Computed values

RbKCl2 (P4/mmm), +1% uniaxial strain along [100]
functional: hybrid DFT (HSE06)
calculated smallest direct gap: 6.174 eV

orthorhombic scandium tantalate (Cmc21, No. 36)
functional: DFT-PBEsol
calculated smallest direct gap: 3.386 eV

cubic strontium titanate, at 4 GPa
functional: GLLB-SC
calculated smallest direct gap: 4.289 eV
experiment: SrTiO3 (cubic perovskite, Pm-3m) at ambient pressure: smallest direct gap = 3.75 eV (Γ-Γ)

monoclinic TiHfY2O7 (Cm, No. 8), ε_biax = -3% in the (010) plane
functional: GW (G₀W₀@PBE)
calculated smallest direct gap: 6.261 eV

GaInSeTe, 2D slab
functional: HSE06@PBE
calculated smallest direct gap: 2.480 eV

anatase hafnium oxide, ε_biax = +0.5% in the (001) plane
functional: DFT-PBEsol
calculated smallest direct gap: 4.589 eV
experiment: unstrained HfO2 (phase not stated): smallest direct gap = 5.9 eV

monoclinic Li2N2S3O3 (C2, No. 5), -1% uniaxial deformation along [100]
functional: PBE+D3
calculated smallest direct gap: 0.891 eV

rhombohedral Al2YLaO6 (R32, No. 155)
functional: GW (G₀W₀@PBE)
calculated smallest direct gap: 6.970 eV

tetragonal TiZrS4 (P4/nbm, No. 125), initial Pban structure
functional: revPBE
calculated smallest direct gap: 0.352 eV

trigonal AlInPAs (P3m1, No. 156)
functional: DFT (r2SCAN)
calculated smallest direct gap: 1.177 eV

rhombohedral B2NP (R3m, No. 160), ε_biax = +1% in the (0001) plane
functional: B3LYP
calculated smallest direct gap: 2.922 eV

tetragonal potassium bifluoride (I4/mcm, No. 140), -0.75% uniaxial deformation along [100]
functional: DFT (LDA)
calculated smallest direct gap: 7.290 eV

2H-SiGe, ε_biax = +1.2% in the (0001) plane
functional: GW (G₀W₀@PBE)
calculated smallest direct gap: 0.676 eV

rutile GeO2 (P42/mnm), at 10 GPa
functional: r²SCANh
calculated smallest direct gap: 3.831 eV
experiment: GeO2 (rutile, P42/mnm) at ambient pressure: band gap = 4.68 eV

cubic CaZrO3 (Pm-3m)
functional: DFT-PBEsol
calculated smallest direct gap: 3.567 eV

rhombohedral GaTlZnO4 (R3m, No. 160)
functional: hybrid DFT (HSE06)
calculated smallest direct gap: 1.929 eV

BaTiSi3O9 (P-6c2), -1% biaxial strain in the (10-10) plane
functional: DFT-PBEsol
calculated smallest direct gap: 3.357 eV

monoclinic GeSO3 (P21/m, No. 11)
functional: DFT (LDA)
remark: doubtful: it relaxed to a cell whose proportions differ from the given one's by over 8%
calculated smallest direct gap: 2.957 eV

cubic perovskite KMgF3 (Pm-3m), +1% biaxial strain in the (110) plane, other dimensions held
functional: RPBE
calculated smallest direct gap: 7.057 eV

hexagonal Y3SiF5 (P-62m, No. 189)
functional: HSE06@PBE
calculated smallest direct gap: 1.229 eV

fluorite-type tin dioxide
functional: DFT-PBE
calculated smallest direct gap: 1.531 eV
experiment: SnO2 (rutile, P42/mnm): band gap = 3.7 eV (0 K)

trigonal CaMg2AsBi (P3m1, No. 156)
functional: GW (G₀W₀@PBE)
calculated smallest direct gap: 1.242 eV

Mo2S3Se (P21/m), -2.4% biaxial strain in the (001) plane
functional: rev-vdW-DF2
calculated smallest direct gap: 1.182 eV

trigonal Cd4SSeTe2 (P3m1, No. 156)
functional: HSE06@PBE
calculated smallest direct gap: 0.814 eV

orthorhombic PbBaO2 (Pma2, No. 28), +1% uniaxial deformation along [100]
functional: rev-vdW-DF2
calculated smallest direct gap: 1.692 eV

MgSiO3 (R32)
functional: GW (G₀W₀@PBE)
calculated smallest direct gap: 8.066 eV
experiment: MgSiO3 (enstatite, Pbca): band gap = 8.8 eV (300 K, normal-incidence specular reflectance)

monoclinic palladium(II) bromide (C2/c, No. 15)
functional: GLLB-SC
calculated smallest direct gap: 1.715 eV

orthorhombic bismuth trifluoride, ε_biax = -3% in the (001) plane
functional: HSE06@PBE
calculated smallest direct gap: 5.851 eV

WZ aluminum arsenide, +3.6% biaxial strain in (10-10), no Poisson relaxation
functional: HSE06@PBE
calculated smallest direct gap: 1.973 eV
experiment: unstrained AlAs (zincblende, F-43m): smallest direct gap = 3.14 eV (300 K, transmission)

rock-salt lead selenide (Fm-3m, No. 225), at 2 GPa
functional: DFT (r2SCAN)
calculated smallest direct gap: 0.551 eV
experiment: PbSe (rocksalt, Fm-3m) at ambient pressure: smallest direct gap = 0.29 eV (300 K, direct)

cubic barium stannate, +0.5% uniaxial deformation along [111]
functional: DFT-PBEsol
calculated smallest direct gap: 1.233 eV
experiment: unstrained BaSnO3 (cubic perovskite, Pm-3m): smallest direct gap = 3.57 eV (single crystal, 300 K, STEM-EELS)

moganite (silica)
functional: HSE06@PBE
calculated smallest direct gap: 7.766 eV
experiment: SiO2 (P42/mnm): optical gap = 8.75 eV (single crystal, 290 K, optical absorption threshold)